Mo3GaC2 in P63/mmc
functional: DFT-PBEsol
elastic stiffness c33: 359.0 GPa
elastic stiffness c44: 128.1 GPa
isotropic Poisson ratio (VRH): 0.292
polycrystalline longitudinal sound velocity: 6.714 km s⁻¹
transverse acoustic velocity vT in polycrystalline form: 3.639 km s⁻¹
Debye temperature ΘD from the average sound velocity: 525.8 K

Ta4Mo3 in P6/mmm
functional: hybrid DFT (HSE06)
elastic stiffness c33: 365.0 GPa
elastic stiffness c44: 46.43 GPa
isotropic Poisson ratio (VRH): 0.360
polycrystalline longitudinal sound velocity: 4.864 km s⁻¹
transverse acoustic velocity vT in polycrystalline form: 2.276 km s⁻¹
Debye temperature ΘD from the average sound velocity: 294.6 K

YScSn in P4/nmm
functional: HSEsol
elastic stiffness c33: 173.5 GPa
elastic stiffness c44: 44.41 GPa
isotropic Poisson ratio (VRH): 0.222
polycrystalline longitudinal sound velocity: 5.069 km s⁻¹
transverse acoustic velocity vT in polycrystalline form: 3.031 km s⁻¹
Debye temperature ΘD from the average sound velocity: 338.3 K

LaPtSbO6 in P312
functional: DFT-PBEsol
elastic stiffness c33: 165.8 GPa
elastic stiffness c44: 59.59 GPa
isotropic Poisson ratio (VRH): 0.342
polycrystalline longitudinal sound velocity: 5.422 km s⁻¹
transverse acoustic velocity vT in polycrystalline form: 2.658 km s⁻¹
Debye temperature ΘD from the average sound velocity: 370.3 K

CuAl2Se4 in P-42m
functional: DFT-PBEsol
elastic stiffness c33: 69.96 GPa
elastic stiffness c44: 26.34 GPa
isotropic Poisson ratio (VRH): 0.322
polycrystalline longitudinal sound velocity: 3.965 km s⁻¹
transverse acoustic velocity vT in polycrystalline form: 2.032 km s⁻¹
Debye temperature ΘD from the average sound velocity: 239.4 K

TiNbMo4 in P-3m1
functional: HISS
elastic stiffness c33: 286.9 GPa
elastic stiffness c44: 100.3 GPa
isotropic Poisson ratio (VRH): 0.338
polycrystalline longitudinal sound velocity: 6.265 km s⁻¹
transverse acoustic velocity vT in polycrystalline form: 3.099 km s⁻¹
Debye temperature ΘD from the average sound velocity: 413.4 K

LaTi2PdIr in I4mm
functional: DFT-PBEsol
elastic stiffness c33: 162.2 GPa
elastic stiffness c44: 26.41 GPa
isotropic Poisson ratio (VRH): 0.370
polycrystalline longitudinal sound velocity: 4.410 km s⁻¹
transverse acoustic velocity vT in polycrystalline form: 2.004 km s⁻¹
Debye temperature ΘD from the average sound velocity: 248.4 K

MgAgSb in P63mc
functional: DFT-PBEsol
elastic stiffness c33: 102.8 GPa
elastic stiffness c44: 17.56 GPa
isotropic Poisson ratio (VRH): 0.396
polycrystalline longitudinal sound velocity: 3.666 km s⁻¹
transverse acoustic velocity vT in polycrystalline form: 1.519 km s⁻¹
Debye temperature ΘD from the average sound velocity: 182.1 K
measured: MgAgSb (I-4c2): transverse speed of sound = 1.715 km/s; MgAgSb (phase not stated): longitudinal speed of sound = 3708 m/s, or 3.708 km/s (polycrystal)

SrPt2Cd3 in P6/mmm
functional: DFT (r2SCAN)
elastic stiffness c33: 178.7 GPa
elastic stiffness c44: 38.88 GPa
isotropic Poisson ratio (VRH): 0.330
polycrystalline longitudinal sound velocity: 3.540 km s⁻¹
transverse acoustic velocity vT in polycrystalline form: 1.783 km s⁻¹
Debye temperature ΘD from the average sound velocity: 212.3 K

Pt5AlGe in P4/mmm
functional: hybrid DFT (HSE06)
elastic stiffness c33: 316.1 GPa
elastic stiffness c44: 102.6 GPa
isotropic Poisson ratio (VRH): 0.322
polycrystalline longitudinal sound velocity: 4.581 km s⁻¹
transverse acoustic velocity vT in polycrystalline form: 2.348 km s⁻¹
Debye temperature ΘD from the average sound velocity: 314.5 K

CaPtSn2Si in I4mm
functional: DFT-PBEsol
elastic stiffness c33: 120.5 GPa
elastic stiffness c44: 28.13 GPa
isotropic Poisson ratio (VRH): 0.359
polycrystalline longitudinal sound velocity: 3.941 km s⁻¹
transverse acoustic velocity vT in polycrystalline form: 1.850 km s⁻¹
Debye temperature ΘD from the average sound velocity: 220.4 K

Ba2IrCu in R3m
functional: DFT-PBEsol
elastic stiffness c33: 23.14 GPa
elastic stiffness c44: 2.50 GPa
isotropic Poisson ratio (VRH): 0.327

CaFePtSi2 in I-4m2
functional: DFT-PBEsol
elastic stiffness c33: 223.0 GPa
elastic stiffness c44: 83.25 GPa
isotropic Poisson ratio (VRH): 0.241
polycrystalline longitudinal sound velocity: 5.813 km s⁻¹
transverse acoustic velocity vT in polycrystalline form: 3.396 km s⁻¹
Debye temperature ΘD from the average sound velocity: 446.9 K

V6CN2 in P312
functional: HSE12
elastic stiffness c33: 547.6 GPa
elastic stiffness c44: 171.1 GPa
isotropic Poisson ratio (VRH): 0.272
polycrystalline longitudinal sound velocity: 9.197 km s⁻¹
transverse acoustic velocity vT in polycrystalline form: 5.148 km s⁻¹
Debye temperature ΘD from the average sound velocity: 788.0 K

SrCaRu2Ge2 in P4mm
functional: DFT-PBEsol
elastic stiffness c33: 55.98 GPa
elastic stiffness c44: 26.92 GPa
intraband plasma frequency ωp (isotropic average): 1.714 eV
ab-plane unscreened plasma frequency: 2.009 eV
bare c-axis plasma frequency ωp,c: 0.859 eV
ρ × λ (directional average): 48.49 10⁻¹⁶ Ω m²

Ir7Rh2 in P-31m
functional: DFT-PBEsol
elastic stiffness c33: 730.1 GPa
elastic stiffness c44: 207.5 GPa
isotropic Poisson ratio (VRH): 0.241
polycrystalline longitudinal sound velocity: 5.729 km s⁻¹
transverse acoustic velocity vT in polycrystalline form: 3.346 km s⁻¹
Debye temperature ΘD from the average sound velocity: 459.2 K